{"compound": "Al3SbAs2", "space_group": "P-3m1", "system": "P3m1 site ordering, fraction of unlike pairs = 17%", "method": "WC", "remark": "doubtful: it includes the strain energy of another functional's geometry", "energy measured from that of the P-3m1 ordering with an unlike-pair fraction of 33% [meV/atom]": 7.272}
{"compound": "oxygen", "space_group": "P42/mnm", "method": "HSE06+D3", "c-axis lattice parameter [Å]": 3.606, "volumetric mass density [g/cm^3]": 1.390, "measured": "O2 (solid): density = 1.33 g/cm³ (55 K, from structural data)"}
{"compound": "Ta4Sb2AsP", "space_group": "P-3m1", "system": "on the lattice of Hf4Sb2AsP", "method": "hybrid DFT (HSE06)", "calculated band gap [eV]": 0.00}
{"compound": "AlSc3Mg2O8", "space_group": "R-3m", "method": "DFT (r2SCAN)", "formation enthalpy [eV per atom]": -3.49}
{"compound": "InAl5P2As4", "space_group": "P3m1", "system": "uniaxial strain ε = -1% along [1-100]", "method": "DFT (r2SCAN)", "electron effective mass [m0]": 0.34}
{"compound": "Ag3CoCu6Al2", "space_group": "Cm", "method": "r²SCAN+rVV10", "net magnetization [μ_B/atom]": 0.16}
{"compound": "C12H12F12", "space_group": "P-1", "method": "hybrid DFT (HSE06)", "remark": "doubtful: it includes the strain energy of another functional's geometry", "formation enthalpy [eV per atom]": -0.90}
{"compound": "C40 vanadium disilicide", "space_group": "P6222", "system": "uniaxial strain ε = -1% along [0001]", "method": "MVS", "DOS within ~0.2 eV of EF [states/eV per atom]": 0.480}
{"compound": "Ru5Ge", "space_group": "Cmmm", "system": "+4.5% shear strain between [001] and [100]", "method": "DFT-PBEsol", "calculated band gap [eV]": 0.00}
{"compound": "gallium sesquiselenide", "space_group": "R-3", "method": "DFT (r2SCAN)", "average volume per atom [Å³/atom]": 22.1, "measured": "Ga2Se3 (Cc): volume = 24.56 Å³/atom (diffraction)"}
{"compound": "MnSc3Mg2S8", "space_group": "R-3m", "method": "DFT-PBEsol", "length of lattice vector a [Å]": 7.429, "c-axis lattice parameter [Å]": 18.03, "volumetric mass density [g/cm^3]": 2.861, "average nearest-neighbour interatomic distance [Å]": 2.453, "shortest center-to-vertex distance in the Sc coordination polyhedron [Å]": 2.541, "longest Sc–neighbour distance in the first coordination sphere [Å]": 2.562}
{"compound": "Ru2TaMg", "space_group": "Fm-3m", "method": "DFT (LDA)", "reflectance at 589 nm [%]": 52.33, "refractive index at 589 nm": 3.972, "k at 589 nm": 2.934, "refractive index at 193 nm": 1.047, "k at 193 nm": 2.617}